With DFT (PBEsol), we obtain for Ag2In2STe3 (C2) (remark: without LO-TO splitting) a highest optical phonon frequency at Γ of 277 1/cm.
Calculations on PdNi3Si2 (P-6m2) with r2SCAN meta-GGA yield a mass per unit volume of 8.019 g/cm³, a mean nearest-neighbor separation of 2.349 Å, a lattice parameter along the a axis of 3.991 Å, a unit-cell parameter c of 5.084 Å and a ⟨dNN⟩ (Pd site, 11-fold coordination) of 2.540 Å.
Calculations on AuFeNi2 (R-3m, #166) (+1.5% (0001) biaxial strain, out-of-plane dimension fixed) with EAM (force field) yield a ΔE vs. the undeformed cell of 5.095 meV/atom and an average of the two in-plane principal stresses (tension taken as positive) of 4.058 GPa.
Calculations on Hg4MgSe7Zn2 (Imm2, #44) with PBEsol+D3 (remark: doubtful: it includes the strain energy of another functional's geometry) yield a formation energy of -0.43 eV atom⁻¹.
In experiments on Ni3Ti (P63/mmc), the volume is 11.67 Å³/atom (diffraction). With DFT (PBEsol), we obtain for Ni3Ti (I4/mmm, #139) a volume of 11.3 A^3/atom.
Calculations on CoCu3Ni4 (P4/mmm) with SevenNet-l3i5 (machine-learned potential) yield a volume of 11.1 A^3/atom.
With PBEsol+SOC, we obtain for Rh2RuSn3U3 (P-6, #174) ((0001) in-plane biaxial strain of +1%) an average DOS within approximately ±0.2 eV of the Fermi level of 1.696 states/eV per atom, a maximum local spin moment of 1.555 μ_B and a magnitude of the largest atomic orbital magnetic moment of 2.263 μ_B.
Calculations on Co6InNi (P4/mmm, #123) (same cell size and shape as NiCo6Al) with PBEsol+DMFT yield a largest long-lived d-shell local moment in the paramagnetic state of 0.633 μ_B, a largest equal-time local magnetic moment of any d shell of 1.556 μ_B and a quasiparticle mass enhancement of 2.009.
With DFT (PBEsol), we obtain for As2FeV (Pmc2_1, #26) (90° spin spiral) a magnetic moment of 0.00 μB/atom.
With LMBJ, we obtain for dimagnesium tricarbide (Pnnm, #58) ((001) in-plane biaxial strain of +2%) a CBM effective mass of 0.52 mₑ.
Calculations on Ga3Pt5 (Pbam, #55) ([001] axis strained by -3%, remaining dimensions unchanged) with r2SCAN meta-GGA yield a mean nearest-neighbor separation of 2.559 Å, a shortest Ga–X distance (X in the first shell) of 2.531 Å and a longest Ga bond length in the first coordination shell of 3.046 Å.
Calculations on HfS4Se2Zr2 (Cm, #8) with MVS yield a theoretical VBM–CBM gap of 1.25 eV.
With WC, we obtain for HfNb2Si8Ti (P2, #3) an average DOS within approximately ±0.4 eV of the Fermi level of 0.279 states/eV per atom.
With r2SCAN+D3(BJ), we obtain for ordered HfS1.25Te0.75 (P3m1, #156) a mass per unit volume of 6.862 g/cm³, a mean nearest-neighbor separation of 2.648 Å, a lattice parameter along the a axis of 3.730 Å, a unit-cell parameter c of 25.25 Å and a ⟨dNN⟩ (Hf site, 6-fold coordination) of 2.663 Å.
With PET-OMat-S (machine-learned potential), we obtain for AlBaLaO4 (I4mm, #107) a bulk modulus B0 of 131 GPa.
Experiment gives unstrained BaF2 (fluorite, Fm-3m) a smallest direct gap of 11.0 eV (single crystal, Γ15-Γ1 interband transition, above exciton peak, reflection spectra). Calculations on BaF2 (P4/nmm) (-0.5% uniaxial strain along [110]) with DD-r2SCANH+SOC yield a theoretical minimum direct energy gap of 11.25 eV.